Simulation summary

LaYAl2O6 (I-42m), -2.4% uniaxial strain along [100] by DFT-PBE => reciprocal of the direction-averaged inverse hole effective mass 0.965 m0
trigonal MoTiC (P31m, No. 157) by PET-MAD-S 1.6 (machine-learned potential) => G_H 104.3 GPa, aggregate Young's modulus Y (VRH) 267.7 GPa, elastic constant C11 338.6 GPa, elastic constant C12 133.2 GPa, elastic constant C13 140.1 GPa, elastic constant C33 343.6 GPa
InBi₃Te₆, sheet by DFT-PBEsol (remark: doubtful) => electron affinity (EA) 4.88 eV
willemite-II Si₃N₄ (I4̄3d, No. 220), (111) biaxial strain, ε = -1.5% by GFN1-xTB (tight binding) => cell volume per atom 10.2 Å³ per atom; vs expt.: unstrained Si3N4 (P63/m): volume 10.39 Å³/atom (150 K, diffraction)
monoclinic Ga₈Te₃Se₃S₂ (Pm, No. 6), +4.5% [100]/[010] shear strain by PBE+D3 => electron effective mass 0.14 m0
orthorhombic SnO (Cmc2₁, No. 36) by DFT (LDA) (remark: doubtful: it includes the strain energy of another functional's geometry) => enthalpy of formation -1.38 eV atom⁻¹; vs expt.: SnO (P4/nmm): formation enthalpy -1.481 eV/atom (298 K, Barin thermochemical tables)
trigonal AlLiO₂ (P3m1, No. 156) by DFT-r2SCAN => cell volume per atom 10.1 Å³ per atom; vs expt.: AlLiO2 (P41212): volume 10.43 Å³/atom (345 K, diffraction)
cubic ZrSrO₃ by DFT-PBE => lowest q = 0 optical phonon frequency ν_opt (minus sign if imaginary) -68.29 cm-1
monoclinic Ni₃MnO₄ (P2/m, No. 10), (001) biaxial strain, ε = -1% by DFT-PBEsol => N(E) within ~0.4 eV of E_F 0.416 states/eV per atom, energy relative to the unstrained structure 1.834 meV per atom, mean in-plane stress σ_∥ (positive = tensile) -3.324 GPa
bcc Fe (Im3̄m, No. 229) by revPBE => elastic constant C12 133.9 GPa, elastic constant C44 81.81 GPa, largest atomic spin magnetic moment 2.256 μ_B, Hill-averaged Poisson ratio 0.318, longitudinal wave velocity of the polycrystalline aggregate 5.807 km/s, polycrystalline transverse sound velocity 3.001 km/s; vs expt.: C12 141 GPa (α, single crystal), C44 116 GPa (α, 298 K), ordered moment 2.2 μB (bcc, for Fe, 0 K, neutron diffraction), Poisson's ratio 0.29 (polycrystal, 295 K), longitudinal speed of sound 5.85 km/s (polycrystal, 293 K), transverse speed of sound 3.24 km/s (polycrystal, 295 K)
tetragonal Ga₄Cu₄NiIr (P4mm, No. 99) by DFT-PBE (remark: doubtful: the k-mesh, or the interpolation on it, may be too coarse) => N(E) within ~0.2 eV of E_F 0.417 states/eV per atom
rutile SnO2 (P42/mnm), -1.5% biaxial strain in the (001) plane by PET-OMat-S (machine-learned potential) => energy relative to the unstrained structure 4.747 meV per atom, mean in-plane stress σ_∥ (positive = tensile) -4.104 GPa
monoclinic Ga₂GeSiO₇ (Cm, No. 8) by DFT-PBE (remark: doubtful) => reciprocal of the direction-averaged inverse hole effective mass 2.159 m0
rhombohedral Cu₃Co₂ (R3̄m, No. 166), (0001)-plane biaxial strain: +3%, cell clamped out of plane by DFT-PBEsol => nearest-neighbor distance averaged over all atoms 2.532 angstrom, shortest Cu–neighbor distance in the first coordination shell 2.530 angstrom, longest Cu–X distance (X = first-shell neighbor) 2.561 angstrom
rhombohedral In₂LaBO₆ (R32, No. 155) by DFT-PBE => enthalpy of formation -1.94 eV atom⁻¹
hexagonal GaBN₂ (P6̄m2, No. 187) by rev-vdW-DF2 => K_0 102 GPa
Tl2In2Cr2O7 (P-3m1) by PBE+U => cell volume per atom 18.6 Å³ per atom
monoclinic Nb₃HfSi₃Ge (Pm, No. 6), -0.5% uniaxial deformation along [010] by DFT-PBEsol => N(E) within ~0.2 eV of E_F 0.552 states/eV per atom, energy relative to the unstrained structure 0.196 meV per atom, axial stress under uniaxial loading (tensile positive) -0.821 GPa
cubic Cu₂Mg (Fd3̄m, No. 227), under 20 GPa pressure by SevenNet-l3i5 (machine-learned potential) => lowest q = 0 optical phonon frequency ν_opt (minus sign if imaginary) 84.13 cm-1
hexagonal ordered Ge₁.₅Si₁.₅N₄ (P6̄, No. 174), (0001) biaxial strain, ε = +3% by PBE+D3(BJ) (remark: doubtful) => reciprocal of the direction-averaged inverse hole effective mass 2.009 m0
CoAl7 (Pmmm), +1.5% biaxial strain in the (001) plane, other dimensions held by DFT-PBEsol => nearest-neighbor distance averaged over all atoms 2.642 angstrom, shortest Al–neighbor distance in the first coordination shell 2.473 angstrom, longest Al–X distance (X = first-shell neighbor) 2.965 angstrom
rhombohedral WZrN₂ (R3̄m, No. 166), fixed ZrTiN₂ cell by PW91 => N(E) within ~0.2 eV of E_F 0.448 states/eV per atom, average v_F 6.403 10⁵ m/s
RuBC (P-6m2), on the lattice of FeBC by DFT-PBE => nearest-neighbor distance averaged over all atoms 1.862 angstrom, mean distance between the ruthenium site and the 18 closest atoms 2.530 angstrom
tetragonal ordered Hf₀.₂₅Ti₀.₇₅O₂ (I4̄2m, No. 121) by DFT-HSE06 => calculated direct band gap 4.068 eV